Simulation summary

[DFT-r2SCAN] metallic silver (0001) surface [R-3m], 7.1 Å film: mean NN distance = 2.887 Å, separation of the film's two opposite outermost atomic planes = 4.729 Å, min. internuclear distance = 2.887 Å
[PW91] hcp Co [P63/mmc], (10-10) surface, 13.0 Å film: calculated bandgap = 0.00 eV; vs experiment: bulk Co (P63/mmc): band gap = 0 eV (a metal, no gap)
[DFT-PBE] TiNbAlC [P-3m1]: a-axis length = 3.091 Å, unit cell dimension c = 13.87 Å
[HSE06@PBE] CsCl-type CsAu [Pm-3m], (110) surface, 9.3 Å film: electron affinity χ = 2.28 eV; vs experiment: CsAu (Pm-3m): electron affinity = 1.5 eV
[DFT (LDA)] indium monoiodide (001) surface [Cmcm], 9.3 Å film: calculated direct band gap = 1.790 eV
[PET-OMAD-S (machine-learned potential)] Al4CuIr [R-3m]: Voigt–Reuss–Hill shear modulus = 42.84 GPa, modulus of elasticity (Hill average) = 113.6 GPa, C11 = 164.9 GPa, C12 = 76.43 GPa, C13 = 76.00 GPa, C33 = 191.2 GPa
[PBE+D3] Janus SnSSe [P3m1], 2D slab, 3 layers (remark: doubtful): electron affinity χ = 5.70 eV
[HSE06@PBE] ditantalum pentoxide [Cmmm], N_O (site 3 of 3), 10% N (remark: doubtful): calculated largest eigenvalue gap in the neighborhood of the Fermi level = 2.416 eV; vs experiment: undoped Ta2O5 (phase not stated): band gap = 3.9 eV
[MACE-MPA-0 (machine-learned potential)] TaScLi2 [Pmm2]: Voigt–Reuss–Hill shear modulus = 20.35 GPa, modulus of elasticity (Hill average) = 53.69 GPa
[r2SCAN+D3(BJ)] Sn3GeS8 [P2/m], 2D slab, 2 layers: cleavage energy = 0.30 J/m²
[DFT-PBE] CoFeB2 (010) surface [Amm2], 5.7 Å film: work function φ = 4.69 eV
[PET-OMat-S (machine-learned potential)] Co6ZrGe6 [P6/mmm]: formation energy per atom = -0.34 eV/atom
[r2SCAN+rVV10] Sn5CdO6 [Pmm2], neutral V_O (site 4 of 4), 24-atom cell, from the pure elements (remark: doubtful: it includes the strain energy of another functional's geometry): defect formation enthalpy ΔH_f = 3.67 eV
[DFT-PBEsol] In2BAs3 (100) surface [Imm2], 9.8 Å film: ionization energy = 4.85 eV
[DFT-r2SCAN] CuLiS [P6_3/mmc]: formation energy per atom = -0.81 eV/atom
[DFT-HSE06] In2Cu3ScO6 (010) surface [C2/m], 14.8 Å film: calculated bandgap = 1.73 eV
[DFT-PBE] Al4GeO8 (001) surface [C2/m], 22.7 Å film: ionization energy = 6.63 eV
[DFT-PBE] AlGa3O6 [R3], neutral V_Ga (site 3 of 3), 40-atom cell: calculated largest eigenvalue gap in the neighborhood of the Fermi level = 2.868 eV, calculated energy gap between occupied and unoccupied states = 0.000 eV; vs experiment: Al0.5Ga1.5O3 (alloy, monoclinic beta, C2/m): band gap = 5.15 eV (film, XPS energy loss onset)
[PBE+D3(BJ)] TiHf2S6 [C2/m], 2D slab, 2 layers: calculated direct band gap = 0.528 eV
[MACE-MPA-0 (machine-learned potential)] HgCdZn2S4 [P-42m]: Voigt–Reuss–Hill shear modulus = 22.82 GPa, modulus of elasticity (Hill average) = 60.61 GPa, ω_max(Γ) of the simulation cell = 284.8 1/cm, mixing energy relative to CdHg3S4 and Zn3CdS4 in the P-43m structure = 7.061 meV/atom, Poisson's ratio ν_H in the Hill approximation = 0.328, longitudinal acoustic velocity (polycrystalline average) = 4.175 km/s
[DFT (LDA)] rhombohedral tungsten(IV) sulfide, As_S (site 1 of 2), 1 in 24: calculated largest eigenvalue gap in the neighborhood of the Fermi level = 0.883 eV, calculated energy gap between occupied and unoccupied states = 0.000 eV; vs experiment: undoped WS2 (3R, R3m): optical gap = 2.07 eV
[DFT-PBE] Mg2BaN2 (110) surface [P2/m], 10.7 Å film: surface energy σ = -0.23 J/m²
[DFT (LDA)] B2CTe [R3m], 2D slab, 1 layer: electronic density of states near the Fermi level (within about 0.2 eV) = 0.168 states/eV per atom
[DFT-PBEsol] WSiC2 [P3m1]: B_0 = 234 GPa